Simulation summary

Q: What does r²SCAN give for HfZr2TiSi4 (Pm) (-1% biaxial strain in the (001) plane)?
A: The volume is 17 Å³ per atom.

Q: What does GFN1-xTB (tight binding) give for Al3InAs4 (P-43m)?
A: The volume is 23 Å³ per atom.

Task: estimate the SevenNet-0 (machine-learned potential) result for alpha-Ge3N4 (under uniaxial strain of +3.6% in the [0001] direction).
Answer: volume 13 Å³ per atom

Q: What does SevenNet-l3i5 (machine-learned potential) give for hexagonal NdFeNi4 (P-6m2)?
A: The volume is 14 Å³ per atom.

Q: What does GGA-PBEsol give for InN (+2% isotropic strain within the (0001) plane)?
A: The volume is 16 Å³ per atom.
As measured, unstrained InN (P63mc) has a volume of 15.39 Å³/atom (diffraction).

Task: estimate the GGA-PBE result for SmMn4Ge2 (Pnnm).
Answer: volume 15 Å³ per atom

Task: estimate the PBE+D3(BJ) result for Hf3ZrSe8 (P2/m) (+1.5% biaxial strain in the (100) plane).
Answer: volume 25 Å³ per atom

Task: estimate the LAK result for Ir2PtNiSi4 (Pm) (-1.2% uniaxial strain along [100]).
Answer: volume 14 Å³ per atom

Q: What does GGA-PBEsol give for orthorhombic In3GaAs4 (Pmm2) (+2% isotropic strain within the (001) plane)?
A: The volume is 27 Å³ per atom.

Q: What does GGA-PBEsol give for trigonal Ti2MoN3 (P-3m1)?
A: The volume is 9 Å³ per atom.

Task: estimate the PET-OMAD-S (machine-learned potential) result for hexagonal HfMoN2 (P-6m2) (-3% isotropic strain within the (0001) plane).
Answer: volume 12 Å³ per atom

Q: What does GGA-PBE give for trigonal LiNbO3 (under uniaxial strain of -0.5% in the [1-100] direction)?
A: The volume is 11 Å³ per atom.
In experiments on unstrained LiNbO3 (R3c), the volume is 10.62 Å³/atom (300 K, diffraction).

Task: estimate the GGA-PBEsol result for tetragonal Co2NiPtGe2Si2 (I4mm).
Answer: volume 13 Å³ per atom

Q: What does PET-OMat-S (machine-learned potential) give for monoclinic RuPtGeSi (P21) (+1.5% isotropic strain within the (010) plane)?
A: The volume is 15 Å³ per atom.

Q: What does r²SCAN+D3(BJ)-ATM give for SnZnSe2 (P4mm) (at 2 GPa)?
A: The volume is 25 Å³ per atom.

Task: estimate the MACE-MPA-0 (machine-learned potential) result for orthorhombic Au3TaS2Te2 (Cmm2).
Answer: volume 28 Å³ per atom